[r2SCAN+D3(BJ)] GeF₄ (space group I4̄3m): lowest zone-center optical phonon frequency (negative if imaginary) = 138.3 cm-1
[rVV10] TiSnPtS6 (space group R3), -1.2% biaxial strain in the (0001) plane: theoretical band gap = 0.63 eV
[PBEsol] PtRhCuAl3 (space group Pmm2): enthalpy of formation = -0.37 eV/atom
[PET-OMAD-S (machine-learned potential)] SeO₂ (space group Fdd2) (remark: without LO-TO splitting): highest Γ-point phonon frequency = 815 cm-1
[rVV10] vacancy-ordered double perovskite Cs2ZrBr6 (space group Fm-3m): enthalpy of formation = -1.99 eV/atom [observed: formation enthalpy -1665 kJ/mol (298 K)]
[PBEsol] ordered W₀.₇₅Mo₀.₂₅ (space group Cmmm): average volume per atom = 15.6 A^3/atom
[r2SCAN] ordered In₀.₂Ga₀.₈Sb (space group Imm2): enthalpy of formation = -0.23 eV/atom
[r2SCAN] CuNiCo4 (space group F-43m), on the lattice of TiNiCo4 (remark: without LO-TO splitting): highest Γ-point phonon frequency = 429 cm-1
[r2SCAN] Bi₂O₂Te (space group I4/mmm), under uniaxial strain of +3% in the [001] direction (remark: without LO-TO splitting): highest Γ-point phonon frequency = 396 cm-1
[BEEF-vdW] Mg₄IrCu (space group I422): lowest zone-center optical phonon frequency (negative if imaginary) = 99.26 cm-1
[PBEsol] ordered Mg₀.₂₅Cd₀.₅Hg₀.₂₅S (space group Amm2): lowest zone-center optical phonon frequency (negative if imaginary) = 29.17 cm-1
[LDA] ordered AuSeBr₀.₇₅Cl₀.₂₅ (space group P1): average electron effective mass = 0.29 m_0
[PET-MAD-S 1.6 (machine-learned potential)] Mg₄PtCu (space group I422): lowest zone-center optical phonon frequency (negative if imaginary) = 112.3 cm-1
[r2SCAN] ordered Hf₀.₅Ti₀.₅Fe₅ (space group C2/m) (remark: doubtful): average volume per atom = 12.6 A^3/atom
[PBEsol+D3(BJ)] Zn7S6Se (space group R3m) (remark: doubtful: it includes the strain energy of another functional's geometry): enthalpy of formation = -0.86 eV/atom
[HISS] B19 TiPd: average volume per atom = 15.3 A^3/atom [observed: TiPd (Pm-3m): volume 16.08 Å³/atom (diffraction)]
[PBEsol] TiTe₄ (space group P4/mcc): average volume per atom = 27.7 A^3/atom
[PET-OMat-S+D3(BJ) (machine-learned potential)] 4H-SnS₂ (space group P6₃mc), +2.25% shear, axes [11̄00] and [112̄0]: E(ε) − E(0) = 1.701 meV per atom, stress in shear = 1.054 GPa
[PBEsol] ordered KCl₀.₅Br₀.₅ (space group R3̄m): average volume per atom = 32.8 A^3/atom
[PET-OMat-S+D3(BJ) (machine-learned potential)] MgGeN₂ (space group R3̄m): enthalpy of formation = -0.56 eV/atom
[PBEsol] ordered Ga₀.₂₅Al₀.₇₅As (space group Cm): average volume per atom = 22.9 A^3/atom
[PBEsol] LiIrTe2 (space group P63/mmc) (remark: doubtful: the gap is so narrow that the bands may be inverted): average electron effective mass = 0.48 m_0
[PET-OMAD-S (machine-learned potential)] SnPbGe₄ (space group Imm2), +4.5% shear, axes [010] and [100] (remark: without LO-TO splitting): highest Γ-point phonon frequency = 260 cm-1
[MACE-MPA-0 (machine-learned potential)] MgAu₄Sn (space group F4̄3m): lowest zone-center optical phonon frequency (negative if imaginary) = -48.18 cm-1